Simulation summary

With r²SCAN+D3(BJ), we obtain for CdRbCl2Br (space group P4/mmm, no. 123) an electron band mass of 0.25 mₑ.
With DFT-LDA, we obtain for a 2D form of NbSe2Cl2 (in-plane uniaxial ε = -2%, ⊥ shortest lattice translation) an electron band mass of 1.15 mₑ.
With MS0, we obtain for C14H14N4O6 (space group P-1, no. 2) (pressurized to 2 GPa) an electron band mass of 3.54 mₑ.
Calculations on Mg7CdS6Se2 (space group P3m1, no. 156) with HLE16 yield an electron band mass of 0.51 mₑ.
Calculations on Tl2SeCl4Br2 (space group I4/mmm, no. 139) (under biaxial strain of +3% in the (001) plane) with HSE yield an electron band mass of 0.52 mₑ.
With r²SCAN+D3(BJ), we obtain for C4Cl4S3 (space group P-1) (at 1.5 GPa) an electron band mass of 1.70 mₑ.
With GGA-PBEsol, we obtain for hexagonal ZnTe (space group P6_3mc, no. 186) an electron band mass of 0.09 mₑ. In the lab, ZnTe (F-43m) shows an electron mass of 0.13 m_e.
Calculations on GaScB2O6 (space group R-3, no. 148) with AM05 yield an electron band mass of 1.66 mₑ.